Simulation summary

Formula, Symmetry, Case, Functional, Remark, Result, measured
Li2Mg2BiAs, P21/m, superlattice with 2/2 periodicity, PBEsol, -, mass per unit volume 4.821 g/cm^3; average distance from each atom to its closest neighbor 2.714 Å; lattice parameter a 7.064 Å; length of lattice vector b 4.037 Å; c 8.369 Å; conventional unit-cell parameter β 90.72 °, -
SnSiCS, -, "isolated sheet, bilayer, parallel stacking, Sn over Sn", PBEsol, doubtful, ionization potential (IP) 3.78 eV, -
TiSnO4, P-421m, superlattice with 2/2 periodicity, r²SCAN, -, cell volume per atom 11.3 Å³ per atom, -
Sn2CSi, P-4m2, -, LDA, -, cell volume per atom 20.5 Å³ per atom, -
Hf2GeSiS2, P-4m2, -, PW91, doubtful: it includes the strain energy of another functional's geometry, enthalpy of formation -1.09 eV atom⁻¹, -
PtNiSe2, -, "isolated sheet, bilayer, 180° twist, Se on top of Se", PBE+D3(BJ), -, lattice parameter a 3.681 Å; average distance from each atom to its closest neighbor 2.376 Å; thickness d from the bottommost to the topmost atom 9.926 Å; center-to-center interlayer distance 6.308 Å, -
SbAsSSeI2, P21, superlattice with 2/2 periodicity, PBE+D3(BJ), -, cell volume per atom 28.7 Å³ per atom, -
CsKSn2P2, P3m1, superlattice with 1/1 periodicity, LAK, -, hole conductivity effective mass (directional harmonic mean) 0.447 mₑ, -
Ti, Fm-3m, -, LAK, -, cell volume per atom 18.2 Å³ per atom, Ti (P63/mmc): volume 17.66 Å³/atom (diffraction)
Cs2Na2TeS, P21/m, superlattice with 2/2 periodicity, PBE, -, cell volume per atom 36.2 Å³ per atom, -
MnBi2Te4, -, "isolated sheet, bilayer, 180° twist, Te on top of Te", HSE03, -, ionization potential (IP) 5.07 eV, -
SbAsS2I2, P21/m, superlattice with 4/4 periodicity, vdW-DF-cx, -, cell volume per atom 27.2 Å³ per atom, -
Ta2MoWCN, Pm, superlattice with 1/1 periodicity, PET-MAD-S 1.6 (machine-learned potential), -, elastic-constant Debye temperature TD 365.0 K, -
ordered InP0.5As0.5, P-4m2, -, r²SCAN, -, enthalpy of formation -0.38 eV atom⁻¹, -
WS2, -, isolated sheet, PBE+D3(BJ), -, EA 3.72 eV, -
WVSe2Te2, P3m1, -, PBE+D3(BJ), -, cell volume per atom 21.6 Å³ per atom, -
GeBrI, -, "sheet, two layers, turned 180°, I over Ge", HSE06, doubtful, ionization potential (IP) 6.93 eV, -
ErThAu2, Pmma, 1 + 1 superlattice, PET-OMat-S (machine-learned potential), -, incompressibility 89 GPa, -
Mg3Zn3SSe5, Cm, superlattice with 1/1 periodicity, PBEsol, -, calculated electronic band gap 1.58 eV, -
AlGaAsSb, Pm, superlattice with 1/1 periodicity, PET-OMAD-S (machine-learned potential), -, enthalpy of formation -0.21 eV atom⁻¹, -
Pb4S2SeTe, Pm, -, PBEsol, -, enthalpy of formation -0.45 eV atom⁻¹, -
TaP2, C2/m, -, HSE06, "doubtful: the step to a band edge, which was taken from another method's bands, may not hold here", calculated electronic band gap 0.00 eV, -
GeC, -, "sheet, two layers, turned 180°, C over a hollow", rev-vdW-DF2, -, EA 4.04 eV, -
TlGaSeTe, -, "isolated sheet, 2L, θ = 0°, Te-over-hollow registry", PBE+D3(BJ), -, lattice parameter a 4.071 Å; average distance from each atom to its closest neighbor 2.657 Å; thickness d from the bottommost to the topmost atom 13.54 Å; center-to-center interlayer distance 8.243 Å, -